Simulation summary

compound; space group; system; experiment; theory; remark; result
alpha-Si3N4; P31c, trigonal; -0.75% biaxial strain in the (0001) plane; unstrained Si3N4 (α, P31c): a = 7.75, c = 5.62 Å, density 3.2 g/cm³ (ceramic, hot pressed); GGA-PBE; -; "lattice parameter a 7.751 Å; c 5.684 Å; ρ_calc 3.151 g/cm³; mean nearest-neighbor separation 1.734 Å; smallest first-neighbour distance of silicon 1.729 Å; longest Si–neighbour distance in the first coordination sphere 1.757 Å"
Ba2Zr2N3F3; P4mm, tetragonal; -1.5% biaxial strain in the (001) plane; -; GGA-PBE; -; "ΔE vs. the undeformed cell 5.029 meV atom⁻¹; average in-plane stress (tensile positive) -3.014 GPa"
Bi4O4TeSe; Cmmm; +2% uniaxial strain along [010]; -; MACE-MPA-0 (machine-learned potential); -; "ΔE vs. the undeformed cell 2.006 meV atom⁻¹; applied uniaxial stress (σ > 0 for tension) 1.607 GPa"
CsCl-type CsBr; Pm-3m, cubic; -; band gap 7.3 eV; B3LYP; -; calculated energy gap 6.18 eV
ordered MoS0.75Se1.25; P3m1, trigonal; +0.8% biaxial strain in the (0001) plane; -; PBE+D3(BJ); -; "ΔE vs. the undeformed cell 1.769 meV atom⁻¹; average in-plane stress (tensile positive) 1.950 GPa"
ZnMnPO5; C2/c; -; -; PBE+U; -; net magnetic moment μ 0.50 μ_B/atom
FeNiB2; Imma, orthorhombic; -; -; GGA-PBEsol; -; formation energy from the elements -0.39 eV/atom
LiFeP2O7; P21, monoclinic; spins alternating (001) planes; LiFeP2O7 (P21): ordered moment 4.6 μB (for Fe, at 1.5 K); GGA-PBE; -; "largest on-site spin moment 4.052 Bohr magnetons; relative energy vs. the run started from ferromagnetic order -33.23 meV per Fe atom"
IrNi3GeSi3; Pm; -; -; GGA-PBEsol; -; formation energy from the elements -0.56 eV/atom
ferroelectric LiNbO3; -; -2% uniaxial strain along [11-20]; unstrained LiNbO3 (R3c): volume 10.55 Å³/atom (diffraction); GGA-PBEsol; -; mean atomic volume 10.4 Å³ per atom
CdMnS2; R3m, rhombohedral; -; -; PET-OMat-S (machine-learned potential); not the ground state; structural energy difference relative to the Cm form 12.94 meV atom⁻¹
MgSiO3; C2/m, monoclinic; -; -; GGA-PBE; -; lowest q = 0 optical phonon frequency ν_opt (minus sign if imaginary) 141.9 cm-1
TaVO5; Pmm2, orthorhombic; -; TaVO5 (Pnma): volume 16.19 Å³/atom (diffraction); MACE-MPA-0 (machine-learned potential); -; mean atomic volume 13.4 Å³ per atom
Hf2Ti2CrN5; I4mm, tetragonal; -; -; PET-OMat-S (machine-learned potential); -; mean atomic volume 10.5 Å³ per atom
Li3NbS4; P-43m, cubic; on the lattice of Li3CrS4; -; GGA-PBEsol; -; "mean nearest-neighbor separation 2.337 Å; avg. NN distance at the Nb site (4 neighbors) 2.265 Å"
GaAl2Bi3; P3m1; -; -; revPBE; doubtful; electronic density of states near the Fermi level (within about 0.2 eV) 0.020 states/eV per atom
NaLiSe; P4/nmm, tetragonal; -; -; GGA-PBEsol; -; Debye temperature Θ_D from the average sound velocity 308.4 K
AuInSn; Cm, monoclinic; +3% biaxial strain in the (001) plane, other dimensions held; -; DFT-LDA; -; "mean nearest-neighbor separation 2.862 Å; smallest first-neighbour distance of gold 2.839 Å; longest Au–neighbour distance in the first coordination sphere 2.939 Å"
PdFe; R-3m, rhombohedral; -; -; EAM (force field); not the ground state; incompressibility 157 GPa
Sr2ZrTiO6; P4/mmm, tetragonal; -; -; PW91; doubtful: it includes the strain energy of another functional's geometry; formation energy from the elements -3.36 eV/atom
Ta5HfC3Si3; Cm, monoclinic; -3% biaxial strain in the (001) plane, other dimensions held; -; GGA-PBEsol; -; "mean nearest-neighbor separation 2.224 Å; smallest first-neighbour distance of silicon 2.353 Å; longest Si–neighbour distance in the first coordination sphere 3.039 Å"
Sr3W2O9; R-3c, rhombohedral; -; -; GGA-PBE; doubtful: it includes the strain energy of another functional's geometry; formation energy from the elements -2.58 eV/atom
Cd3In; Immm, orthorhombic; +1.6% uniaxial strain along [100]; -; PBE+D3(BJ); doubtful; "Fermi velocity averaged over the Fermi surface 11.62 10⁵ m/s; ΔE vs. the undeformed cell 1.403 meV atom⁻¹"
CoVN2; R-3m, rhombohedral; -; -; GGA-PBEsol; -; calculated energy gap 0.00 eV
VN; P63/mmc, hexagonal; -; -; GGA-PBEsol; without LO-TO splitting; maximum zone-center phonon frequency (no LO-TO splitting) 636 cm-1
SnPtS4; P2/m, monoclinic; -; -; PBE+D3(BJ); -; formation energy from the elements -0.52 eV/atom
CoNiGeSi; Pm, monoclinic; +2.25% shear strain between [001] and [010]; -; GGA-PBE; -; calculated energy gap 0.00 eV
Be2Hf2AlSb; P-6m2, hexagonal; +1.6% biaxial strain in the (0001) plane; -; TPSS; -; calculated energy gap 0.00 eV
ordered Ba0.5Sr0.5O; R-3m, rhombohedral; P2/m order; -; B3LYP; doubtful: it includes the strain energy of another functional's geometry; energy per atom referenced to the R-3m atomic arrangement -0.023 meV atom⁻¹
Ti3Mn3Sn2; P-6m2; -; -; GGA-PBEsol; doubtful; "electronic density of states near the Fermi level (within about 0.2 eV) 1.298 states/eV per atom; spin polarization around the Fermi energy -20.79 %; largest on-site spin moment 2.542 Bohr magnetons"
ZrSeS; P3m1; -; -; r2SCAN+D3(BJ); -; mean atomic volume 24.4 Å³ per atom
Cu5CrF8; R-3m; -; -; r2SCAN meta-GGA; -; largest on-site spin moment 2.920 Bohr magnetons